Calculations on Y4Ga2SnGe3 (Cm) with HSE06 yield a calculated energy gap of 0.00 eV. Calculations on the (0 0 1) surface plane of HfIn₂ (I4₁/amd) (13.4 Å film) with HSE06 yield a calculated energy gap of 0.00 eV. With HSE06, we obtain for the (0 1 0) surface plane of CdGaNO (Pca2₁) (13.8 Å film) a calculated energy gap of 1.82 eV. With PBEsol, we obtain for the (0 1 0) surface plane of ordered Rb₀.₄Na₀.₆Br (C2/m) (8.9 Å film) a calculated energy gap of 3.49 eV. With r2SCAN+rVV10, we obtain for Ba₂CoNiGa₄ (P1̄) a calculated energy gap of 0.00 eV. With HSE06+D3, we obtain for an atomically thin sheet of SnSSe (P2/m) (2 layers) a calculated energy gap of 1.73 eV. Measurements on SnSSe (alloy, P-3m1) find a band gap of 1.59 eV (nanostructure, diffuse reflectance). Calculations on VCo₃Ga₂ (P4/mmm) with HSE03 yield a calculated energy gap of 0.00 eV. Calculations on U₂Pt₂In (P4/mbm) with OFR2 (remark: not the ground state) yield a calculated energy gap of 0.00 eV. Experiment gives U2Pt2In (P4/mbm) a band gap of 0 eV (U3Si2 type, a metal, no gap). Calculations on Y₉Al₃SO₂ (P3̄m1) with vdW-DF2 yield a calculated energy gap of 0.00 eV. With HSE06, we obtain for the (1 1 0) surface plane of Y₃Au₂Zn (P4/mmm) (12.6 Å film) a calculated energy gap of 0.00 eV. Calculations on K2TlVSe4 (I-42m) with HSE06 yield a calculated energy gap of 2.19 eV. Calculations on TaRu₅ (P6̄2m) with PBEsol yield a calculated energy gap of 0.00 eV. Calculations on the (0 1 0) surface plane of Ba₂Si (Pnma) (10.5 Å film) with GW (G₀W₀@r2SCAN) yield a calculated energy gap of 0.46 eV. With BEEF-vdW, we obtain for BaNiGe2 (R-3m) a calculated energy gap of 0.00 eV. With r2SCAN, we obtain for HfFeGa₅ (P4/mmm) a calculated energy gap of 0.00 eV. Calculations on the (110) surface of Ta3MoN4 (P2/m) (5.0 Å film) with PBEsol yield a calculated energy gap of 0.00 eV.